First-principles data

With HSE06 hybrid DFT, we obtain for the (10-10) surface of SnCuCa (P-62m) (19.1 Å film) a theoretical band gap of 0.00 eV. With HSEsol+SOC, we obtain for the (100) surface of Pt2Mo (Immm) (8.2 Å film) a theoretical band gap of 0.00 eV. Calculations on the (100) surface of ordered AlP0.2As0.2Sb0.6 (Imm2) (8.4 Å film) with HSE06 hybrid DFT yield a theoretical band gap of 1.21 eV. With GGA-PBEsol, we obtain for a (110)-oriented film of MoTi2Mg (about 9 Å thick (on the ordered crystal's own axes), with Ag for the outermost Mg) a theoretical band gap of 0.00 eV. With HSE06 hybrid DFT, we obtain for the (010) surface of Y5LaSb6 (C2/m) (19.6 Å film) a theoretical band gap of 0.00 eV. Calculations on the (11-20) surface of ordered Cd0.5Hg0.5O (R-3m) (7.0 Å film) with SOGGA yield a theoretical band gap of 0.98 eV. Calculations on Au4Y2Mg3 (P-3m1) with MS0 yield a theoretical band gap of 0.00 eV. Calculations on Cd3PbSe2TeS (Fmm2) with WC yield a theoretical band gap of 0.78 eV. With r2SCAN meta-GGA, we obtain for the (001) surface of Co4GaSe8 (F-43m) (10.0 Å film) a theoretical band gap of 0.00 eV. With r²SCAN+SOC, we obtain for the (100) surface of InAg2MgBa (I-4m2) (9.0 Å film) a theoretical band gap of 0.00 eV. With HSE06 hybrid DFT, we obtain for the (100) surface of CrV5 (Cmmm) (4.1 Å film) a theoretical band gap of 0.00 eV. Calculations on a (110) film of Nb4W3Mo4 (about 9 Å thick (on the ordered crystal's own axes), with Cr for the outermost W) with HSE06 hybrid DFT yield a theoretical band gap of 0.00 eV. With HSE03, we obtain for Ag2H2F5 (Immm) a theoretical band gap of 0.00 eV. Calculations on Bi2Mg (C2/m) with r2SCAN meta-GGA yield a theoretical band gap of 0.00 eV. Calculations on ordered In0.25Al0.625Ga0.125Te0.5S0.5 (Cm) with r²SCAN+D3(BJ) yield a theoretical band gap of 0.28 eV. With HSE06+D3, we obtain for In3Bi2SbTe9 (Cm) a theoretical band gap of 0.32 eV. Calculations on a free-standing 2D crystal of sodium tin bromide (Cmc21) (1 layer) with HISS yield a theoretical band gap of 3.31 eV. Calculations on the (001) surface of CuScCaSe3 (P21/m) (16.9 Å film) with HSE06 hybrid DFT yield a theoretical band gap of 1.35 eV. Calculations on the (10-10) surface of AuPd2Y3Mg3 (P-62m) (19.3 Å film) with GGA-PBEsol yield a theoretical band gap of 0.00 eV. Calculations on the (10-11) surface of Au3Al2 (R-3m) (10.5 Å film) with r²SCAN+D4 yield a theoretical band gap of 0.00 eV. With r2SCAN meta-GGA, we obtain for the (001) surface of CoMg4 (C2/c) (7.8 Å film) a theoretical band gap of 0.00 eV. With HSE06 hybrid DFT, we obtain for the (100) surface of dicalcium cuprate (Immm) (6.5 Å film) a theoretical band gap of 0.00 eV. In the lab, bulk Ca2CuO3 (Immm) shows a band gap of 1.7 eV (electron spectroscopy). Calculations on the (100) surface of Sn2AgLa2 (P4/mbm) (15.2 Å film) with HSE06 hybrid DFT yield a theoretical band gap of 0.00 eV. With HISS, we obtain for the (11-20) surface of GaTi6C (R-3) (3.9 Å film) a theoretical band gap of 0.00 eV. With HISS, we obtain for the (11-20) surface of 2H-YCuO2 (P63/mmc) (7.0 Å film) a theoretical band gap of 3.95 eV. Experiment gives bulk YCuO2 (phase not stated) an optical gap of 3.5 eV. With HSE06 hybrid DFT, we obtain for the (100) surface of SnNi2Hf2 (P42/mnm) (7.0 Å film) a theoretical band gap of 0.00 eV. Calculations on Ga5CrTi6 (Immm) with GGA-PBEsol yield a theoretical band gap of 0.00 eV. Calculations on a free-standing 2D crystal of TaZr4S10 (C2/m) (1 layer) with HSE06+D3(BJ) yield a theoretical band gap of 0.00 eV. Calculations on the (100) surface of Nb2MnSi2 (P4/mbm) (6.3 Å film) with HSE06 hybrid DFT (remark: not the ground state) yield a theoretical band gap of 0.00 eV. With HISS, we obtain for a free-standing 2D crystal of Sn3VSSe7 (Pm) (2 layers) a theoretical band gap of 0.34 eV. With HSE12, we obtain for the (001) surface of BaTeSe2 (C2/c) (14.4 Å film) a theoretical band gap of 1.50 eV. With GW (G0W0 from r²SCAN), we obtain for BaHfF6 (Cmme) a theoretical band gap of 11.09 eV.